| Crystal | Symmetry | Case | lab value | Method | Remark | Result |
|---|---|---|---|---|---|---|
| orthorhombic MnYNaO₄ | Pbcm, orthorhombic | - | - | r2SCAN | - | largest spin moment on one atom 2.730 μB |
| trirutile Fe₂TeO₆ | - | ↑↓↑↓ spin stacking of (100) planes | Fe2TeO6 (tetragonal, P42/mnm): ordered moment 4.2 μB (for Fe, neutron diffraction) | HSE06 | - | largest spin moment on one atom 4.025 μB |
| tetragonal Ta₄Mn₄Si₇ | I4/mmm, tetragonal | - | - | PBE | - | largest spin moment on one atom 1.150 μB |
| tetragonal VZr₂HfO₈ | P-4m2, tetragonal | - | - | optB88-vdW | - | largest spin moment on one atom 1.061 μB |
| trigonal SnVSrBaO₆ | P3m1, trigonal | - | - | PBE+U | - | largest spin moment on one atom 0.966 μB |
| rhombohedral NiCl₂ | R-3m, rhombohedral | in the NiBr₂ lattice | unstrained NiCl2 (R-3m): ordered moment 2.11 μB (for Ni) | LDA | - | largest spin moment on one atom 1.380 μB |
| CaFe4O7 | C2/c | - | - | PBE+U | - | largest spin moment on one atom 4.210 μB |
| hexagonal FePO₄ | P6₄22, hexagonal | - | FePO4 (Pnma): ordered moment 4.15 μB (for Fe, at 2 K, by neutron diffraction, on a powder) | HSE06 | not the ground state | largest spin moment on one atom 4.206 μB |
| tetragonal MnTe | I-4m2, tetragonal | - | MnTe (P63/mmc): ordered moment 4.35 μB (single crystal, for Mn, single-crystal neutron diffraction at 90 K) | RPBE | - | largest spin moment on one atom 3.991 μB |
| monoclinic Cr₂K₄O₅ | C2/c, monoclinic | - | - | PBE+U | - | largest spin moment on one atom 2.790 μB |
| Ba4Mg3CoF16 | Cm | - | - | r2SCAN | - | largest spin moment on one atom 2.770 μB |
| orthorhombic MnCdTe₂ | Cmmm, orthorhombic | +2% equibiaxial strain in (100), other strain components zero | - | PBE+rVV10L+U | - | largest spin moment on one atom 4.545 μB |
| cubic MoCs₃F₆ | Fm-3m, cubic | at a pressure of 15 GPa | - | PBEsol | - | largest spin moment on one atom 2.460 μB |
| orthorhombic FeCsS₂ | Immm, orthorhombic | (001)-plane biaxial strain: +1.5% | - | PBEsol | - | largest spin moment on one atom 2.782 μB |
| monoclinic V₂CrCuO₆ | C2, monoclinic | - | - | r2SCAN | - | largest spin moment on one atom 2.870 μB |
| tetragonal RuCePO | P4/nmm, tetragonal | at a pressure of 20 GPa | - | r2SCAN+rVV10 | - | largest spin moment on one atom 0.510 μB |
| monoclinic Mn₂Cd₄Se₃Te₃ | Pm, monoclinic | - | - | HSE06 | - | largest spin moment on one atom 4.510 μB |
| Cu2V2O7 | C2/m | - | Cu2V2O7 (Fdd2): ordered moment 0.93 μB (for Cu, neutron diffraction) | PBE+U | - | largest spin moment on one atom 0.660 μB |
| rhombohedral MnSe | R-3m, rhombohedral | (0001)-plane biaxial strain: -1% | - | WC | - | largest spin moment on one atom 4.167 μB |
| hexagonal VRbCl₃ | P6₃/mmc, hexagonal | (0001)-plane biaxial strain: +0.75% | unstrained VRbCl3 (P63/mmc): ordered moment 2.3 μB (for V, extrapolated to 0 K) | PBE | - | largest spin moment on one atom 2.606 μB; energy relative to the unstrained cell 0.130 meV/atom; mean in-plane stress, positive in tension 0.240 GPa |
| monoclinic GaEuO₃ | C2/m, monoclinic | -0.8% [100] uniaxial strain | - | HSE06 | - | largest spin moment on one atom 5.892 μB |
| CrSe₂ | - | free-standing 2D crystal | - | HSE06 | - | largest spin moment on one atom 3.051 μB |
| HfNb2TiO8 | Cmm2 | - | - | LDA | - | largest spin moment on one atom 0.001 μB |
| triclinic CoY₄O₇ | P-1, triclinic | - | - | r2SCAN | - | largest spin moment on one atom 2.520 μB |